Calculated properties

## pseudobrookite MgTi₂O₅, +2% (100) biaxial strain
DFT-r2SCAN results
cell volume per atom: 12 Å^3/atom
lab value: unstrained MgTi2O5 (Cmcm): volume 11.37 Å³/atom (diffraction)